Task: estimate the HSE06+D3(BJ) result for TaW3Se7Te (space group P3m1, no. 156).
Answer: calculated band gap 0.00 eV

Q: What does GGA-PBEsol give for Ga3Al2AsBi4 (space group Imm2)?
A: The formation energy is 0.02 eV/atom.

Task: estimate the GGA-PBEsol result for Lu2Al2GaN5 (space group R-3m, no. 166) (-2.4% strain applied along the [1-100] axis).
Answer: volume 10.4 Å³/atom

Task: estimate the GGA-PBEsol result for ZrIrCoAl (space group F-43m, no. 216).
Answer: density of states within about 0.2 eV of the Fermi level 0.373 states/eV per atom, mean Fermi velocity 3.738 10⁵ m/s, spin polarisation near the Fermi level 61.96 %, shear modulus (Hill average) 77.48 GPa, Young's modulus (Hill average) 205.7 GPa and elastic constant C11 273.1 GPa

Q: What does LDA give for Pb2ZnO3 (space group Immm, no. 71)?
A: The calculated band gap is 0.37 eV.

Q: What does PBEsol+SOC give for Sr2Fe2OSe2F2 (space group I4/mmm, no. 139) (8 GPa)?
A: The density of states within about 0.2 eV of the Fermi level is 0.567 states/eV per atom, the largest spin moment on one atom is 3.152 μB and the largest orbital moment on one atom, in size is 0.044 μB.

Task: estimate the SevenNet-l3i5+D3(BJ) (machine-learned potential) result for Ba4PBiO (space group I4mm) (+2.25% shear strain between [100] and [001]) (remark: without LO-TO splitting).
Answer: highest zone-center phonon frequency 259 cm-1

Q: What does r²SCAN give for Y3CuAl5 (space group P-62m, no. 189)?
A: The phonon-limited resistivity at 300 K is 38.7 μΩ cm.

Task: estimate the vdW-DF2 result for BeCd2S2Se (space group Imm2, no. 44).
Answer: volume 24.3 Å³/atom

Task: estimate the rSCAN result for Ta4Nb2Mo (space group Cmmm, no. 65) (remark: doubtful: it includes the strain energy of another functional's geometry).
Answer: energy of mixing from Ta4Nb3 and Ta4Mo3 in the P6/mmm structure -6.696 meV/atom

Q: What does HSE give for K2Na2TiTe4 (space group C222, no. 21) (ε_biax = -2% in the (100) plane)?
A: The lattice constant a is 7.102 Å, the lattice constant b is 14.43 Å, the lattice constant c is 7.150 Å, the density is 3.094 g/cm³, the mean distance to the nearest neighbour is 2.933 Å and the shortest distance from Na to its first shell of neighbours is 3.014 Å.

Task: estimate the GGA-PBEsol result for FeB-type HfSi (space group Pnma, no. 62).
Answer: volume 16.7 Å³/atom
In the lab, it shows a volume of 16.97 Å³/atom (diffraction).

Task: estimate the HSE result for SrTiF5 (space group C2/c, no. 15) (1.5 GPa).
Answer: lowest optical phonon at the zone centre (negative if imaginary) 30.65 cm⁻¹

Task: estimate the GGA-PBEsol result for L21 NbCo2Al (ε_biax = +1.6% in the (001) plane).
Answer: lowest optical phonon at the zone centre (negative if imaginary) 200.8 cm⁻¹

Task: estimate the GGA-PBEsol result for Zr3IrAu2Zn3 (space group P-62m) (on the lattice of Zr3IrNi2Zn3).
Answer: density of states within about 0.2 eV of the Fermi level 0.701 states/eV per atom

Task: estimate the PET-OMat-S (machine-learned potential) result for W3Si4 (space group I4/mmm, no. 139) (remark: without LO-TO splitting).
Answer: highest zone-center phonon frequency 413 cm-1